Computed values

Compound & Space group & Case & Method & Remark & Result & measured \\
\hline
hexagonal MgRh5 & #189 & under biaxial strain of +2% in the (0001) plane & MACE-MPA-0 (machine-learned potential) & - & volume per atom 14.7 A^3/atom & - \\
Ca2CuAl7 & P4mm & - & r2SCAN & - & volume per atom 19.8 A^3/atom & - \\
CrGa2Se4 & P-3m1 & on the lattice of CrGa2S4 & r2SCAN+rVV10 & - & avg. NN distance rNN 2.364 angstrom; mean first-shell distance at the Se site 2.429 angstrom & - \\
orthorhombic Sr4AlGa3O10 & #42 & - & LDA & - & electron effective mass 0.26 m0 & - \\
tetragonal AlY4Ga3 & #123 & - & PBEsol & - & lowest zone-center optical phonon frequency (negative if imaginary) 56.03 cm-1; basal-plane resistivity due to electron-phonon scattering at 300 K 21.39 micro-ohm cm; phonon resistivity ρph parallel to c at T = 300 K 21.72 micro-ohm cm; electron-phonon interaction constant lambda 0.240; electron mean free path λ (300 K) 10.80 nm & - \\
trigonal CdZn3Se3Te & #156 & +1.5% [11-20] uniaxial strain & HSE06 & - & theoretical smallest valence-to-conduction band gap at the same k-point 0.685 eV; elastic strain energy 1.082 meV atom⁻¹; applied uniaxial stress (σ > 0 for tension) 0.882 GPa & - \\
Tl4As3Bi & P-43m & - & PBEsol & - & lowest zone-center optical phonon frequency (negative if imaginary) 18.16 cm-1 & - \\
monoclinic TFE & #14 & at a pressure of 3 GPa & rVV10 & - & volume per atom 10.6 A^3/atom & - \\
tetragonal MgLa2InN & #123 & - & r2SCAN-L & - & volume per atom 23.9 A^3/atom & - \\
monoclinic NaLiScMnSe4 & #10 & - & PBEsol+SOC & - & net spin moment 0.50 μ_B/atom & - \\
cubic TaTiWMo & #216 & - & TM & - & volume per atom 16.2 A^3/atom & - \\
monoclinic TaW & #11 & - & LDA & - & volume per atom 16.2 A^3/atom & - \\
trigonal HfZrS4 & #164 & - & MS0 & doubtful: it includes the strain energy of another functional's geometry & ΔHf -1.67 eV per atom & - \\
CoNi2Ga & P4/mmm & - & PET-OMat-S (machine-learned potential) & without LO-TO splitting & top zone-centre optical mode 275 cm-1 & - \\
tetragonal Zr4PdAu & #123 & - & HSE06 & - & elastic tensor component C33 153.6 GPa; elastic tensor component C44 73.73 GPa; ν_VRH 0.315; polycrystalline longitudinal sound velocity 4.722 km s⁻¹; transverse sound velocity vt of the polycrystalline aggregate 2.455 km s⁻¹; Debye characteristic temperature from elastic data 298.7 K & - \\
ZrAuCu & P-6m2 & - & PBEsol & - & ΔHf -0.41 eV per atom & - \\
SrIn2O4 & P21/m & - & r2SCAN & - & lowest zone-center optical phonon frequency (negative if imaginary) 76.18 cm-1; mean high-frequency relative permittivity 3.789; long-wavelength refractive index n∞ averaged over polarisation directions 1.946 & - \\
half-Heusler TaIrGe & - & - & PBEsol & - & incompressibility 217 GPa & - \\
monoclinic Ag2CdGeSe2Te2 & #5 & +0.5% [010] uniaxial strain & r2SCAN & - & distance from Te to its farthest first-shell neighbor 2.859 angstrom; avg. transverse strain εT -0.206 % & - \\
tetragonal InAlP2 & #115 & - & r2SCAN & - & lattice parameter a 4.018 angstrom; unit-cell edge length c 11.40 angstrom; crystal density 3.677 g/cm3; avg. NN distance rNN 2.443 angstrom; minimum first-shell distance around In 2.528 angstrom; distance from In to its farthest first-shell neighbor 2.538 angstrom & - \\
orthorhombic ZrV5 & #65 & - & HSE06 & doubtful: it relaxed to a cell whose proportions differ from the given one's by over 8% & theoretical E_gap 0.00 eV & - \\
ScGaAl2N4 & Pm & at 16 GPa & mBEEF & - & theoretical E_gap 3.94 eV & - \\
tetragonal YMn2Ge2 & #139 & - & r2SCAN & - & ΔHf -0.59 eV per atom & - \\
CuBTe2 & I-42d & - & LDA & - & lowest zone-center optical phonon frequency (negative if imaginary) 71.90 cm-1 & - \\
monoclinic SrRuO4F & #12 & constrained to the CaRuO4F lattice & PBEsol & - & net spin moment 0.14 μ_B/atom & - \\
tetragonal ZGP & #115 & - & SevenNet-0 (machine-learned potential) & - & volume per atom 20.5 A^3/atom & ZnGeP2 (I-42d): volume = 20.05 Å³/atom (diffraction) \\
hexagonal Ca2Cu2AsSb & #187 & under biaxial strain of -2.4% in the (10-10) plane & MACE-MPA-0 (machine-learned potential) & without LO-TO splitting & top zone-centre optical mode 229 cm-1 & - \\
monoclinic GaAlS2Se & #8 & - & HSE12 & - & theoretical E_gap 3.33 eV & - \\
rhombohedral CsCu2BiCl6 & #148 & - & r2SCAN+D4 & - & electron effective mass 0.75 m0 & - \\
orthorhombic SrNi2Ge2 & #69 & - & r2SCAN+rVV10 & - & near-Fermi-level density of states (DOS, window half-width ≈ 0.4 eV) 0.602 states/eV per atom & - \\
hexagonal BaSiTeO6 & #188 & - & HSE06 & - & theoretical E_gap 5.21 eV & - \\
B2 AuMg & #221 & +2.25% biaxial strain parallel to (001), zero out-of-plane strain & MACE-MPA-0 (machine-learned potential) & without LO-TO splitting & top zone-centre optical mode 164 cm-1 & - \\